Simulation summary

CsSnIBr2 perovskite (space group P4/mmm, #123) by DFT-PBEsol → ΔHf -1.27 eV/atom
ordered PbSnTe0.5S0.5Se (space group P4/mmm, #123), 2/2 superlattice by PET-OMat-S (machine-learned potential) → ΔHf -0.43 eV/atom
PbZnO2 (space group P4mm, #99) by rev-vdW-DF2 → ΔHf -1.18 eV/atom
alpha-ThSi2-type SrSi2 by DFT-PBEsol → ΔHf -0.37 eV/atom [lab value: formation enthalpy = -120.9 kJ/mol, or -0.4177 eV/atom (298 K, Knudsen effusion mass spectrometry and weight loss)]